Computed values

Task: estimate the r²SCAN result for SrLaPt6P2 [P4/nmm].
Answer: formation energy -1.04 eV atom⁻¹

Task: estimate the r²SCAN result for orthorhombic ZrCoH₂ [Cmcm].
Answer: formation energy -0.42 eV atom⁻¹

Task: estimate the r2SCANh result for Li4RhTa7O22 [C2].
Answer: formation energy -2.72 eV atom⁻¹

Task: estimate the r2SCAN+D4 result for monoclinic Si₃SbAs₃ [C2/m].
Answer: formation energy -0.08 eV atom⁻¹

Q: What does r²SCAN give for hexagonal Y₂Mg₃N₄ [P6₃/mmc]?
A: The formation energy is -1.34 eV atom⁻¹.

Q: What does r²SCAN give for hexagonal CsTa₁₆C₈P₄O₂Se₆ [P-6m2]?
A: The formation energy is -1.04 eV atom⁻¹.

Task: estimate the r2SCAN+rVV10 result for rhombohedral K₈H₃O [R-3m].
Answer: formation energy -0.41 eV atom⁻¹

Q: What does r²SCAN give for La4Al3O10 [I4/mmm]?
A: The formation energy is -3.52 eV atom⁻¹.

Q: What does r²SCAN give for tetragonal NaYIr₄Si₄ [P4/mmm]?
A: The formation energy is -0.91 eV atom⁻¹.

Task: estimate the r²SCAN result for monoclinic Gd₂O₂(SO₄) [C2/c].
Answer: formation energy -2.91 eV atom⁻¹

Task: estimate the r2SCAN+rVV10 result for rhombohedral HgCd₄Te₅ [R3m].
Answer: formation energy -0.44 eV atom⁻¹

Q: What does r2SCAN+rVV10 give for Li4Ca4Sb3As [Pm]?
A: The formation energy is -1.13 eV atom⁻¹.

Q: What does r²SCAN give for CoGa3 [P42/mnm]?
A: The formation energy is -0.19 eV atom⁻¹.
Experiment gives it a formation enthalpy of -117.6 kJ/mol (powder, 298 K, direct synthesis calorimetry).

Task: estimate the HSE result for orthorhombic Ca₇Cu₈ZnO₁₆ [Pmm2].
Answer: formation energy -1.70 eV atom⁻¹

Task: estimate the r²SCAN result for α-BaZn₂As₂.
Answer: formation energy -0.84 eV atom⁻¹

Q: What does HSE06+D3 give for CaHg2Cd2O4(OH)Cl [R-3m]?
A: The formation energy is -1.22 eV atom⁻¹.